DFT results

MgAgZn2 (Fm-3m), under 8 GPa
functional: GGA-PBEsol
atomic volume: 14.5 A^3/atom

Sc3Ga2N5 (I4/mmm)
functional: GGA-PBEsol
atomic volume: 10.5 A^3/atom

Ta3W2C5 (R-3m), under biaxial strain of -1.5% in the (0001) plane
functional: PET-MAD-S 1.6 (machine-learned potential)
atomic volume: 10.6 A^3/atom

SnSi2 (I-4m2)
functional: GFN1-xTB (tight binding)
atomic volume: 25.1 A^3/atom

HoCrC2 (Cmcm)
functional: GGA-PBE
atomic volume: 11.6 A^3/atom

Sr2RuPbO6 (P4/mmm)
functional: GGA-PBEsol
atomic volume: 13.8 A^3/atom

FePt3 (P4/mmm)
functional: GGA-PBEsol
atomic volume: 14.4 A^3/atom
experiment: FePt3 (Pm-3m): volume 14.42 Å³/atom (diffraction)

ZrSiO4 (zirconium silicate) (Cmmm), under 5 GPa
functional: GGA-PBEsol
atomic volume: 10.1 A^3/atom
experiment: ZrSiO4 (I41/amd) at ambient pressure: volume 10.97 Å³/atom (diffraction)

W3Ag (R-3m)
functional: rSCAN
atomic volume: 15.9 A^3/atom

cubic titanium hydride, uniaxially strained by -1.2% along [111]
functional: SCAN
atomic volume: 7.1 A^3/atom
experiment: unstrained TiH2 (Fm-3m): volume 7.42 Å³/atom (diffraction)

Sc2Sb2SeTe5 (R3m)
functional: SevenNet-0+D3(BJ) (machine-learned potential)
atomic volume: 29.0 A^3/atom

Sn2ZrSiGe4 (Pm)
functional: r²SCAN
atomic volume: 27.2 A^3/atom

LiAlZr2O6 (Pmm2)
functional: rigid-ion Morse (force field)
atomic volume: 12.9 A^3/atom

A-type Eu2O3 (P-3m1)
functional: MACE-MPA-0 (machine-learned potential)
atomic volume: 15.0 A^3/atom
experiment: Eu2O3 (Ia-3): volume 16.05 Å³/atom (diffraction)

InAlO3 (I4/mcm)
functional: r²SCAN
atomic volume: 9.9 A^3/atom

MgGaAlSe4 (I-4), under 4 GPa
functional: LDA
atomic volume: 22.3 A^3/atom